DFT results

| formula | space group | system | theory | result | experimental value |
|---|---|---|---|---|---|
| α-MgCl2 | R-3m | sheet, 1 layer | HSE06@PBE | E_vac − E_VBM 9.2 eV | - |
| SnSiO4 | Pc | neutral O interstitial, 24-atom cell, from the pure elements | SevenNet-0 (machine-learned potential) | E_form 1.5 eV | - |
| trigonal KAgBr₂ | #164 | (10-10)-oriented surface, 14.7 Å film | HSE06@PBE | E_vac − E_VBM 6.4 eV | - |
| As2Sb2Se3Te3 | Cm | - | PBE+D3(BJ) | lattice parameter a 6.970 Å; lattice parameter b 4.026 Å; c-axis lattice parameter 19.11 Å; D_calc 6.322 g/cm3; average nearest-neighbor distance ⟨d_NN⟩ 2.840 Å; mean As–neighbor distance (6 nearest neighbors) 2.792 Å | - |
| triclinic BiSb₃S₃Te₃ | #1 | neutral native Sb interstitial (Sbᵢ), 30-atom cell, from the pure elements | PET-OMat-S+D3(BJ) (machine-learned potential) | E_form 1.7 eV | - |
| theta-Al₂O₃ | - | (100)-oriented surface, 17.2 Å film | MACE-MPA-0 (machine-learned potential) | surface energy per unit area 0.6 J/m² | Al2O3 (phase not stated): mean surface energy 0.905 J/m² (face) |
| monoclinic Y₂Sc₃InN₆ | #12 | neutral Sc vacancy (V_Sc) (site 1 of 2), 24-atom cell, from the pure elements | r2SCAN | E_form 9.9 eV | - |
| monoclinic Si₃Ge₃N₈ | #9 | - | MACE-MPA-0+D3(BJ) (machine-learned potential) | Voigt–Reuss–Hill shear modulus 104.6 GPa; E_Hill 265.3 GPa | - |
| TiVO4 | Cmmm | neutral B interstitial, 24-atom cell | LDA | average DOS within approximately ±0.4 eV of the Fermi level 0.452 states/eV per atom; spin polarisation near the Fermi level 56.73 %; total spin magnetic moment of the cell 6.934 μB; largest atomic spin magnetic moment 1.079 μB | - |
| trigonal Cd₁₂S₉Te₂Se | #157 | - | r2SCAN | D_calc 5.012 g/cm3; average nearest-neighbor distance ⟨d_NN⟩ 2.574 Å; lattice parameter a 7.369 Å; c-axis lattice parameter 13.89 Å; mean Se–neighbor distance (4 nearest neighbors) 2.631 Å; mean Te–neighbor distance (4 nearest neighbors) 2.776 Å | - |
| ringwoodite (Mg₂SiO₄) | - | - | MACE-MPA-0 (machine-learned potential) | Voigt–Reuss–Hill shear modulus 109.1 GPa; E_Hill 267.1 GPa; C11 285.5 GPa; C12 98.94 GPa; C44 121.2 GPa | shear modulus 120 GPa (ringwoodite, 298 K), C11 327 GPa (ringwoodite, single crystal, 298 K, adiabatic), C12 112 GPa (γ, spinel type (ringwoodite)), C44 126 GPa (ringwoodite, single crystal, 298 K, adiabatic); Mg2SiO4 (Pnma): Young's modulus 198 GPa (296 K, from the bulk modulus and Poisson's ratio measured by Chung) |
| AlN | - | atomically thin sheet | PBE | E_vac − E_VBM 5.3 eV | - |